First-principles data

With vdW-DF-cx, we obtain for YGaC (space group C2/m, No. 12) (spin-restricted) a mean atomic volume of 15.7 Å^3/atom.

With r2SCAN+U, we obtain for V₂W₂O₁₁ (space group P1̄, No. 2) a mean atomic volume of 13.0 Å^3/atom.

With r²SCAN, we obtain for RbKTiMoN4 (space group Pca21) a mean atomic volume of 17.6 Å^3/atom.

With r2SCAN+rVV10, we obtain for Ca₄SnTe₅ (space group C2/m, No. 12) a mean atomic volume of 32.1 Å^3/atom.

Calculations on SrCa3Al16O28 (space group P2) with r²SCAN yield a mean atomic volume of 12.6 Å^3/atom.

With HSE06, we obtain for LaB3O6 (space group P21) a mean atomic volume of 8.8 Å^3/atom. Experimentally, LaB3O6 (C2/c) has a volume of 10.60 Å³/atom (diffraction).

With r²SCAN, we obtain for SiC (space group P3̄m1, No. 164) a mean atomic volume of 10.7 Å^3/atom. Experiment gives SiC (R3m) a volume of 10.36 Å³/atom (diffraction).

With r²SCAN, we obtain for TbScSe2 (space group P-3m1) a mean atomic volume of 22.5 Å^3/atom.

Calculations on CaThV₂O₈ (space group I4̄, No. 82) with r2SCAN+U yield a mean atomic volume of 12.6 Å^3/atom.

With r²SCAN, we obtain for kyanite (Al₂SiO₅) (space group P1̄, No. 2) a mean atomic volume of 9.2 Å^3/atom. Measurements on it find a volume of 9.17 Å³/atom (diffraction).

Calculations on Sc2Tc2C3 (space group C2/m) with r²SCAN yield a mean atomic volume of 12.6 Å^3/atom.

With PBEsol, we obtain for La₂Nb₃O₉ (space group Imma, No. 74) a mean atomic volume of 13.6 Å^3/atom.

With optB86b-vdW, we obtain for RuC2O2F2 (space group Cmce) a mean atomic volume of 16.1 Å^3/atom.

Calculations on Ni₃ZnAl₂ (space group P4/mmm, No. 123) with r²SCAN yield a mean atomic volume of 11.7 Å^3/atom.

With HSE06+D3, we obtain for Ba2Mg3CdAs4 (space group C222) a mean atomic volume of 24.3 Å^3/atom.

With r²SCAN, we obtain for InSb-I a mean atomic volume of 35.2 Å^3/atom. Experimentally, InSb (F-43m) has a volume of 33.85 Å³/atom (diffraction).

Calculations on SmWO3N (space group P-1) with r²SCAN yield a mean atomic volume of 13.2 Å^3/atom.

With r2SCAN+rVV10, we obtain for In(SeO3)Cl (space group Pnma) a mean atomic volume of 16.5 Å^3/atom.

With r²SCAN, we obtain for Mg₁₇HgSi₉ (space group R3, No. 146) a mean atomic volume of 21.2 Å^3/atom.

Calculations on CrSiS3 (space group C2/m) with r2SCAN+rVV10 yield a mean atomic volume of 18.9 Å^3/atom.

Calculations on Ba₂Os₃IrB₃C (space group Pmm2, No. 25) with r²SCAN yield a mean atomic volume of 17.9 Å^3/atom.

With r2SCAN+rVV10, we obtain for HgTe₃ (space group Im3̄m, No. 229) a mean atomic volume of 29.7 Å^3/atom.

Calculations on Tl₃TaS₂ (space group P6̄m2, No. 187) with r2SCAN+rVV10 yield a mean atomic volume of 23.9 Å^3/atom.

With r²SCAN, we obtain for SiB2O5 (space group C2221) a mean atomic volume of 13.8 Å^3/atom.

With r²SCAN, we obtain for PdPtBe₄ (space group F4̄3m, No. 216) a mean atomic volume of 10.1 Å^3/atom.

Calculations on Be3V2O8 (space group C2) with HSEsol yield a mean atomic volume of 9.5 Å^3/atom.

With r2SCAN+rVV10, we obtain for Cd₂Te₃I₂Br₂ (space group P3̄m1, No. 164) a mean atomic volume of 33.2 Å^3/atom.

With r2SCAN+rVV10, we obtain for AgAuGaAlTe4 (space group I-4) a mean atomic volume of 29.9 Å^3/atom.

With HSE06, we obtain for CsGaSi7Te12 (space group R3) a mean atomic volume of 45.7 Å^3/atom.

Calculations on SiSe4 (space group P-4) with r2SCAN+rVV10 yield a mean atomic volume of 26.3 Å^3/atom.

Calculations on Y₃C₂ (space group P3̄m1, No. 164) with r2SCAN+D4 yield a mean atomic volume of 21.1 Å^3/atom.

Calculations on SnBi6Sb2Se (space group R3m) with r2SCAN+rVV10 yield a mean atomic volume of 32.9 Å^3/atom.